Crystal	Space group	System	experiment	Method	Remark	Result
Hf3Co3GeSi2	P-6	-	-	PET-OMat-S (machine-learned potential)	-	bulk elastic modulus 173 GPa
InAl5PSb5	P3m1	lattice fixed to that of InGa5PSb5	-	r²SCAN	-	computed electronic band gap 0.16 eV
Co2NiAg	P2_1/m	-	-	PET-OMat-S (machine-learned potential)	without LO-TO splitting	ω_max(Γ) 260 1/cm
WCo3Al2	P4/mmm	-	-	PBEsol	doubtful: two programs disagree under PBEsol	extinction coefficient k at 589 nm 3.426
Zr3NiLiCuAl3	P-62c	under 6 GPa	-	optB88-vdW	-	computed electronic band gap 0.00 eV
Te2O2SeS	Pm	-	-	rev-vdW-DF2	doubtful: it relaxed to a cell whose proportions differ from the given one's by over 8%	frequency of the lowest Γ-point optical mode (negative values denote imaginary frequencies) 12.27 1/cm; absorption edge at α = 10 μm⁻¹ 1.837 eV; optical reflectance for 589 nm light 46.83 %; refractive index at 589 nm 4.990; extinction coefficient k at 589 nm 1.289; refractive index at 193 nm 1.040
CaAg2SnSe4	I-42m	-	-	LDA	-	heat of formation -0.56 eV/atom
1T-PtTe2	-	(0001)-plane biaxial strain: -1%	unstrained PtTe2 (P-3m1): volume = 24.43 Å³/atom (diffraction)	LDA	doubtful: it relaxed to a cell whose proportions differ from the given one's by over 8%	average volume per atom 23.7 Å^3/atom
Mn6Ga2C	Fm-3m	-	-	r²SCAN	doubtful	heat of formation -0.15 eV/atom
LaPd	P63/mmc	-	-	LDA	-	density of states within about 0.2 eV of the Fermi energy 0.690 states/eV per atom; ⟨v_F⟩ 4.599 10⁵ m/s
Zn2In2GaGe	P-1	33% unlike-species pairs, P-1 ordering	-	PET-OMAD-S (machine-learned potential)	-	heat of formation 0.07 eV/atom
Ga4AlBP4Sb2	Cm	-	-	r²SCAN	-	m_e* 0.28 m₀
YRh2GaSi	P4/nmm	-	-	r²SCAN	-	density of states within about 0.2 eV of the Fermi energy 0.608 states/eV per atom; isotropic shear modulus μ (Hill approximation) 44.00 GPa; modulus of elasticity (Hill average) 120.7 GPa; C11 195.9 GPa; C12 136.3 GPa; C13 135.8 GPa
Al7AsSb6	I-4m2	-	-	HSE06	-	computed direct band gap 1.562 eV; direction-averaged hole mass m_h (harmonic mean) 0.205 m₀
C5H9Cl4Hg2NO2	P1	-	-	rVV10	doubtful: the cell isn't fully relaxed	heat of formation -0.51 eV/atom
Mg2Hg2SSe3	R3m	-	-	PBEsol	doubtful: the gap is so narrow that the bands may be crossed or inverted	computed electronic band gap 0.04 eV